According to r²SCAN+rVV10, a sheet of PbBi2Te4 (two layers, parallel, Te over Te) has an ionization potential of 5.49 eV.
In experiments on Li3OCl (Pm-3m), a = 3.91 Å (antiperovskite). At the r2SCAN level, Li3OCl (Pm-3m) shows a lattice parameter a of 3.838 angstrom, a ρ of 2.122 g/cm^3, an average nearest-neighbor distance of 2.078 angstrom and a Cl–neighbour distance averaged over the 12 closest atoms of 2.714 angstrom.
At the MACE-MPA-0 (machine-learned potential) level, CdMgO2 (P-4m2) shows a cell volume per atom of 14.5 Å³ per atom.
According to SevenNet-l3i5 (machine-learned potential), In3PAs2 (Imm2) has an E_f of -0.24 eV per atom.
At the rVV10 level, PtPdTe2Se2 (P2/m) (1/1 superlattice) (remark: doubtful: it includes the strain energy of another functional's geometry) shows an E_f of -0.25 eV per atom.
According to PBEsol, NiAgCu2 (I4/mmm) has a DOS near EF (about ±0.4 eV) of 0.551 states/eV per atom.
According to PBE, HfTiSi2O8 (Cmmm) (1 + 1 superlattice) has a Hf–neighbour distance averaged over the 6 closest atoms of 2.065 angstrom.
Measurements on AgAlTe2 (I-42d) find a volume of 29.31 Å³/atom (diffraction). At the PET-MAD-S 1.6 (machine-learned potential) level, AgAlTe2 (P3m1) shows a cell volume per atom of 31.3 Å³ per atom.
At the PBE level, Hf2CN (P4/nmm) (2/2 superlattice) shows a DOS near EF (about ±0.4 eV) of 0.201 states/eV per atom.
According to GFN1-xTB (tight binding), GaAlP2 (Pmc21) has a cell volume per atom of 21.9 Å³ per atom.
At the PET-MAD-S 1.6 (machine-learned potential) level, BaSrZn2N2F2 (P21/m) (2 + 2 superlattice) shows a cell volume per atom of 15.2 Å³ per atom.
According to PBEsol, Fe2PtNi (P4/mmm) has an E_f of -0.16 eV per atom.
According to PBEsol, CsKNa2Au4 (Pmmm) (2/2 superlattice) (remark: doubtful: the k-mesh, or the interpolation on it, may be too coarse) has a DOS near EF (about ±0.4 eV) of 0.135 states/eV per atom.
At the PBE level, 2H delafossite CuInO2 shows an E_f of -1.14 eV per atom.
At the revPBE+D3(BJ) level, an isolated sheet of Zn2PBr (180°-twisted bilayer, Br-on-Zn stacking) (remark: doubtful) shows an ionization potential of 3.96 eV.
According to PBE, a sheet of MoTe2 (two layers, turned 180°, Te over Te) has an ionization potential of 4.80 eV.